DFT results

crystal & space group & theory & result & experiment \\
\hline
AgLiMn$_2$N & P4/mmm, No. 123 & r2SCAN & volume 13.0 Å³ per atom & - \\
Ni$_2$SbTe$_2$Tl & P6$_3$/mmc, No. 194 & r2SCAN & volume 23.3 Å³ per atom & - \\
Ba$_2$Ce$_2$Mg$_2$N$_5$ & P$\bar{3}$m1, No. 164 & PBEsol & net moment 0.00 μB per atom & - \\
cubic thallium monoiodide & - & an optimally tuned hybrid with spin-orbit coupling & calculated band gap 1.66 eV & TlI (Cmcm): band gap 2.87 eV (single crystal, 2 K, polarised reflectance) \\